Formula & Symmetry & System & experiment & Functional & Remark & Result \\
\hline
BaBiO3 & P-1 & - & BaBiO3 (C2/m): volume = 16.42 Å³/atom (diffraction) & PBEsol & - & volume 16 Å³ per atom \\
YNiSi & I4_1md & Co substituting for Ni (CoNi), 1/10 substitution & - & TM & doubtful: it includes the strain energy of another functional's geometry & substitution energy 0.5 eV \\
ordered inverse spinel zinc orthotitanate & - & S substituting for O (SO) (next to 1 Ti and 3 Zn), 1/16 substitution & - & HSE06 & - & substitution energy 2.9 eV \\
Mn3Al3Si2Ge & Fmm2 & - & - & HSE06 & - & calculated band gap 2.0 eV \\
KFeFCl2 & P4/mmm & O substituting for F (OF), 1/6 substitution & - & PBE0 & doubtful & calculated widest gap near the Fermi level 2.156 eV \\
ordered BaPb3Se2.5S1.5 & I4/mmm & - & - & vdW-DF2 & doubtful: it includes the strain energy of another functional's geometry & energy of mixing from BaPb3S4 and BaPb3Se4 in the P4/mmm structure 11.64 meV/atom \\
Pt4Cu5Ge & P-1 & neutral Pt vacancy (next to 7 Cu, 2 Ge and 3 Pt), 30-atom cell, from the pure elements & - & PBEsol & - & defect formation energy 1.5 eV \\
Hf4InC2Sb & P-6m2 & - & - & r²SCAN & - & energy of formation -0.8 eV per atom \\
SrMg5O6 & C2/m & - & - & PBEsol & - & calculated band gap 3.9 eV \\
ScSb5Se3Te6 & Cm & free-standing 2D crystal, 1 monolayer & - & MACE-MPA-0+D3(BJ) (machine-learned potential) & - & cleavage energy 0.4 J/m² \\
Na2TiTeO6 & R-3 & neutral Ti-on-Te antisite (TiTe), 40-atom host supercell & - & r²SCAN & doubtful & net spin moment of the cell 2 μB \\
Pt5InBi & P4/mmm & neutral vacant In site (VIn), 28-atom host supercell & - & PBEsol & - & density of states within about 0.4 eV of the Fermi level 0.546 states/eV per atom \\
TiSnPtSe6 & P312 & - & - & HSE12 & - & calculated band gap 1.1 eV \\
Bi2O2Te (bismuth oxytelluride) & I4/mmm & - & - & HSE12s & - & density of states within about 0.4 eV of the Fermi level 0.029 states/eV per atom \\
BaMg2PtAu & I4mm & (100)-oriented surface, slab thickness = 4.4 Å & - & r²SCAN & - & mean distance to the nearest neighbour 2.710 Å; distance between the film's outermost nuclei 2.862 Å; shortest distance between two atoms 2.572 Å \\
ScO (scandium monoxide) & R-3m & (10-10)-oriented surface, slab thickness = 9.5 Å & - & PBEsol & - & surface energy 1.3 J/m² \\